{"formula": "Te4Se5", "sg": "P1, triclinic", "case": "ε_biax = +1.5% in the (100) plane", "xc": "DFT-PBEsol", "lattice parameter a [Å]": 6.837, "b-axis lattice constant [Å]": 6.985, "lattice constant c [Å]": 6.987, "mass per unit volume [g cm⁻³]": 5.964, "avg. NN distance r_NN [Å]": 2.606, "d_min(Te–first shell) [Å]": 2.652}
{"formula": "rhombohedral Sb", "sg": "R-3m", "case": "+2.4% biaxial strain in the (0001) plane", "xc": "DFT-PBEsol", "lattice parameter a [Å]": 4.428, "lattice constant c [Å]": 10.77, "mass per unit volume [g cm⁻³]": 6.636, "avg. NN distance r_NN [Å]": 2.962, "d_min(Sb–first shell) [Å]": 2.962, "largest Sb–ligand distance in the first coordination shell [Å]": 3.304, "observed": "unstrained Sb (R-3m): density 6.691 g/cm³ (at STP); unstrained Sb (rhombohedral, R-3m): a = 4.308 Å (hexagonal axes)"}
{"formula": "Hf2Ag", "sg": "I4/mmm, tetragonal", "case": "ε_biax = +1.5% in the (001) plane", "xc": "DFT-PBEsol", "lattice parameter a [Å]": 3.225, "lattice constant c [Å]": 11.61, "mass per unit volume [g cm⁻³]": 12.79, "avg. NN distance r_NN [Å]": 2.972, "d_min(Ag–first shell) [Å]": 2.972, "largest Ag–ligand distance in the first coordination shell [Å]": 3.225}
{"formula": "Mg2CdZn2Te5", "sg": "Imm2", "xc": "DFT-r2SCAN", "lattice parameter a [Å]": 4.468, "b-axis lattice constant [Å]": 4.473, "lattice constant c [Å]": 31.92, "mass per unit volume [g cm⁻³]": 4.840, "avg. NN distance r_NN [Å]": 2.732, "d_min(Te–first shell) [Å]": 2.671}
{"formula": "Li2La2Ti3O10", "sg": "I4/mmm", "case": "+2% biaxial strain in the (110) plane", "xc": "DFT-PBEsol", "lattice parameter a [Å]": 3.851, "lattice constant c [Å]": 26.77, "mass per unit volume [g cm⁻³]": 4.981, "avg. NN distance r_NN [Å]": 1.988, "d_min(Ti–first shell) [Å]": 1.783, "largest Ti–ligand distance in the first coordination shell [Å]": 1.969, "observed": "unstrained Li2La2Ti3O10 (I4/mmm): a = 3.83, c = 26.56 Å (powder X-ray diffraction)"}
{"formula": "ZrWO5", "sg": "Pm, monoclinic", "case": "ε_biax = -4.5% in the (100) plane", "xc": "DFT-PBEsol", "lattice parameter a [Å]": 3.975, "b-axis lattice constant [Å]": 3.610, "lattice constant c [Å]": 6.262, "mass per unit volume [g cm⁻³]": 6.598, "avg. NN distance r_NN [Å]": 1.866, "d_min(O–first shell) [Å]": 1.774}
{"formula": "SnGe2Si2", "sg": "Cm, monoclinic", "xc": "DFT-r2SCAN", "lattice parameter a [Å]": 13.45, "b-axis lattice constant [Å]": 4.064, "lattice constant c [Å]": 9.971, "mass per unit volume [g cm⁻³]": 4.472, "avg. NN distance r_NN [Å]": 2.430, "interaxial angle β in the conventional cell [degrees]": 119.3}
{"formula": "YScAlN3", "sg": "P3m1", "xc": "DFT-r2SCAN", "lattice parameter a [Å]": 3.194, "lattice constant c [Å]": 7.759, "mass per unit volume [g cm⁻³]": 4.915, "avg. NN distance r_NN [Å]": 2.221}
{"formula": "SnSi2", "sg": "I-4m2, tetragonal", "xc": "DFT-PBE", "lattice parameter a [Å]": 4.139, "lattice constant c [Å]": 17.63, "mass per unit volume [g cm⁻³]": 3.845, "avg. NN distance r_NN [Å]": 2.512, "d_min(Sn–any atom) [Å]": 2.589}
{"formula": "SnTe", "case": "sheet", "xc": "DFT (LDA)", "lattice parameter a [Å]": 4.433, "b-axis lattice constant [Å]": 4.435, "avg. NN distance r_NN [Å]": 2.884, "height difference Δz between the highest and lowest atoms [Å]": 3.143}
{"formula": "GeBiSb3Te7", "sg": "P3m1, trigonal", "xc": "rev-vdW-DF2", "lattice parameter a [Å]": 4.325, "lattice constant c [Å]": 23.76, "mass per unit volume [g cm⁻³]": 6.646, "avg. NN distance r_NN [Å]": 3.043}
{"formula": "NbS2", "sg": "P-3m1, trigonal", "case": "ε_biax = +1% in the (0001) plane", "xc": "PBE+D3(BJ)", "lattice parameter a [Å]": 3.350, "lattice constant c [Å]": 5.700, "mass per unit volume [g cm⁻³]": 4.707, "avg. NN distance r_NN [Å]": 2.473, "d_min(Nb–first shell) [Å]": 2.473, "largest Nb–ligand distance in the first coordination shell [Å]": 2.473, "observed": "NbS2 (P-3m1): a = 3.42, c = 5.938 Å (film, 293 K, synchrotron powder XRD); unstrained NbS2 (rhombohedral, R3m): density 4.4 g/cm³ (298 K)"}